Simulation summary

We ran MACE-MPA-0 (machine-learned potential) on w-InN (external pressure of 5 GPa) and found that its volume is 15.5 Å³/atom. Experiment gives InN (P63mc) at ambient pressure a volume of 15.39 Å³/atom (diffraction).
When cubic Ag (Fm-3m) (external pressure of 1.5 GPa) is calculated with DFT-PBEsol, the lattice constant a is 4.036 angstrom, the crystallographic density Dx is 10.90 g cm⁻³, the mean nearest-neighbor separation is 2.854 angstrom, the smallest first-neighbour distance of silver is 2.854 angstrom, the longest Ag–X distance (X = first-shell neighbor) is 2.854 angstrom and the (V − V0)/V0 is -1.206 %. In experiments on Ag (Fm-3m) at ambient pressure, the density is 10490 kg/m³, or 10.49 g/cm³ (>99% pure). In experiments on Ag (fcc, Fm-3m) at ambient pressure, a = 4.09 Å.
When inverse perovskite BaLiF3 is calculated with DFT-PBEsol, the volume is 12.5 Å³/atom.
We ran DFT (r2SCAN) on tetragonal HfH2 and found that its ρ(300 K) is 13.2 μΩ-cm.
When alpha-Ga is calculated with optB88-vdW, the volume is 20.3 Å³/atom. When Ga (Cmce) is measured, the volume is 19.59 Å³/atom (diffraction).
When half-Heusler PdTiGe is calculated with optB88-vdW, the bulk modulus B0 is 131 GPa.
When wurtzite BP (P63mc) is calculated with GW (G₀W₀@PBE), the calculated electronic band gap is 1.65 eV. In the lab, BP (F-43m) shows a band gap of 2.1 eV.
When chalcopyrite AlLiTe2 is calculated with PET-OMAD-S (machine-learned potential), the elastic tensor component C44 is 16.79 GPa, the highest phonon frequency at q = 0 for the cell used in the calculation is 337.2 1/cm, the Hill-averaged Poisson ratio is 0.330, the polycrystalline P-wave velocity is 3.269 km s⁻¹, the transverse sound velocity vt of the polycrystalline aggregate is 1.646 km s⁻¹ and the elastic Debye temperature θD is 178.0 K.
When antifluorite Li2O (external pressure of 3 GPa) is calculated with DFT-PBEsol, the lattice constant a is 4.535 angstrom, the crystallographic density Dx is 2.128 g cm⁻³, the mean nearest-neighbor separation is 1.964 angstrom, the smallest first-neighbour distance of lithium is 1.964 angstrom, the longest Li–X distance (X = first-shell neighbor) is 1.964 angstrom and the (V − V0)/V0 is -3.275 %. As measured, Li2O (Fm-3m) at ambient pressure has a density of 2013 kg/m³ (298 K). As measured, Li2O (antifluorite, Fm-3m) at ambient pressure has a = 4.628 Å.
We ran GFN1-xTB (tight binding) on rock-salt PbTe (Fm-3m) and found that its bulk modulus B0 is 98 GPa. In experiments on it, the bulk modulus is 39 GPa (cubic, 298 K).
When tetragonal ordered Zr0.5Ti0.5C (P4/mmm) (superlattice, 1/1 stacking) is calculated with DFT-PBEsol, the crystallographic density Dx is 5.931 g cm⁻³, the mean nearest-neighbor separation is 2.245 angstrom, the lattice constant a is 3.189 angstrom, the unit-cell parameter c is 4.490 angstrom, the Zr–neighbour distance averaged over the 6 closest atoms is 2.252 angstrom and the Ti–neighbour distance averaged over the 6 closest atoms is 2.252 angstrom.
We ran DFT-PBEsol on NaCl-type SrS (external pressure of 8 GPa) and found that its Hill-averaged Poisson ratio is 0.288, its polycrystalline P-wave velocity is 5.821 km s⁻¹, its transverse sound velocity vt of the polycrystalline aggregate is 3.176 km s⁻¹ and its elastic Debye temperature θD is 367.4 K.